First-principles data

GGA-PBEsol predicts that rhombohedral Sb2Te3 in #166 (remark: without LO-TO splitting) has a highest-frequency Γ mode without LO–TO splitting of 165 1/cm. In experiments on Sb2Te3 (R-3m), the highest zone-centre phonon is 165 cm⁻¹ (rhombohedral, Raman spectroscopy).
LAK gives scheelite-type CaMoO4 (remark: without LO-TO splitting) a highest-frequency Γ mode without LO–TO splitting of 886 1/cm. Measurements on it find a highest zone-centre phonon of 879 cm⁻¹ (spontaneous Raman).
r²SCAN+rVV10 predicts that wurtzite BeO in P63mc (remark: without LO-TO splitting) has a highest-frequency Γ mode without LO–TO splitting of 900 1/cm. In the lab, BeO (P63mc) shows a highest zone-centre phonon of 1097 cm⁻¹ (bromellite, Raman).
PBE+U predicts that WOCl4 in I4 (remark: without LO-TO splitting) has a highest-frequency Γ mode without LO–TO splitting of 799 1/cm.
r²SCAN predicts that CaWO4 in I41/a (remark: without LO-TO splitting) has a highest-frequency Γ mode without LO–TO splitting of 925 1/cm. As measured, it has a highest zone-centre phonon of 912 cm⁻¹ (scheelite, single crystal, Raman, Ag mode).
revPBE gives zircon-type ErPO4 (remark: without LO-TO splitting) a highest-frequency Γ mode without LO–TO splitting of 1002 1/cm. Experimentally, it has a highest zone-centre phonon of 1058 cm⁻¹ (295 K, micro-Raman).
revPBE+D3 gives α-KHF2 in I4/mcm (remark: without LO-TO splitting) a highest-frequency Γ mode without LO–TO splitting of 1408 1/cm. When KHF2 (I4/mcm) is measured, the highest zone-centre phonon is 1450 cm⁻¹ (infrared absorption between 90 and 293 K).
PBE+D3 gives Bi2MnTe4 in R-3m (remark: D3 may have made this false; without LO-TO splitting) a highest-frequency Γ mode without LO–TO splitting of 151 1/cm.
PBE0 gives scheelite-type SrMoO4 (remark: without LO-TO splitting) a highest-frequency Γ mode without LO–TO splitting of 934 1/cm. When it is measured, the highest zone-centre phonon is 886 cm⁻¹ (powder, FT-Raman).
PBE+D3 gives CaF2 in Fm-3m (remark: without LO-TO splitting) a highest-frequency Γ mode without LO–TO splitting of 317 1/cm. In the lab, CaF2 (Fm-3m) shows a highest zone-centre phonon of 323 cm⁻¹ (fluorite, single crystal, 300 K, Raman spectroscopy).
OFR2 gives tetragonal Na3SbS4 (remark: without LO-TO splitting) a highest-frequency Γ mode without LO–TO splitting of 384 1/cm.
PET-MAD, harmonic, on a structure that the potential relaxed and DFT didn't gives monoclinic MgWO4 (remark: without LO-TO splitting) a highest-frequency Γ mode without LO–TO splitting of 883 1/cm. In experiments on it, the highest zone-centre phonon is 917 cm⁻¹ (Raman spectroscopy).